Calculated properties

compound	symmetry	system	experimental value	theory	remark	result
NaCoTaO4	Pc, No. 7	-	-	r²SCAN+U	-	formation energy from the elements -2.46 eV/atom
Li6SeS3	R-3	-	-	r2SCAN	-	atomic volume 18.1 A^3/atom
CuFeRh2O5	P63/mmc, No. 194	-	-	r²SCAN+U+rVV10	-	formation energy from the elements -1.09 eV/atom
Fe3TiO5F3	Pm, No. 6	-	-	r²SCAN+U	-	maximum magnetic moment on an individual atom 3.95 Bohr magnetons; magnetisation μ_0M 0.45 T; ferromagnetic stabilization energy relative to the lowest competing magnetic order -163 meV per magnetic atom
Ca3ScMoO6	R-3c	-	-	r2SCAN	-	calculated energy gap 1.16 eV
Sc2GeS5	Pmmn, No. 59	-	-	r²SCAN+rVV10	-	calculated energy gap 1.38 eV
LaBiSnS5	Pbam, No. 55	-	-	r²SCAN+rVV10	-	density 5.57 g/cm3; energy relative to the most stable decomposition products 32 meV/atom; cohesive energy E_c 4.32 eV/atom
NbAsS5	C2/c, No. 15	-	-	r²SCAN+rVV10	-	net spin moment 0.00 μB per atom
MgTiN2	R-3m, No. 166	-	-	r2SCAN	-	atomic volume 9.8 A^3/atom
La2HfO4	R3m, No. 160	-	-	r2SCAN	the magnetic order is undecided	net spin moment 0.10 μB per atom
ordered CoGe0.5Si0.5(20-1) surface	P21, No. 4	spin-paired calculation	-	r2SCAN	-	surface energy σ 1.75 J/m2
Mg3Pt3Te4	Cmmm, No. 65	spin-paired calculation	-	r2SCAN	-	formation energy from the elements -0.13 eV/atom
FeBe2	Fd-3m, No. 227	-	FeBe2 (P63/mmc): volume 8.84 Å³/atom (diffraction)	r2SCAN	-	atomic volume 8.7 A^3/atom
AgAlSnS4	Imma, No. 74	-	-	r2SCAN	-	formation energy from the elements -0.72 eV/atom
CaMgTe2	R-3m, No. 166	-	-	AFQMC on cohesion (against r²SCAN+rVV10)	-	AFQMC correction to E_coh -0.21 eV/atom
LuScAl2O6	Pmc21, No. 26	-	-	r2SCAN	-	K_0 225 GPa